* wurtzite AlN (P63mc), +2.4% uniaxial strain along [1-100]: MEAM (force field) volume 10.5 A^3/atom; vs observed: unstrained AlN (P63mc): volume 10.43 Å³/atom (diffraction)
* trigonal AlBP<sub>2</sub> (P3m1, no. 156), +0.5% biaxial strain in the (11-20) plane: GGA-PBEsol (remark: doubtful: the gap is so narrow that the bands may be inverted) harmonic average of the effective mass of holes over crystal directions 0.406 m_e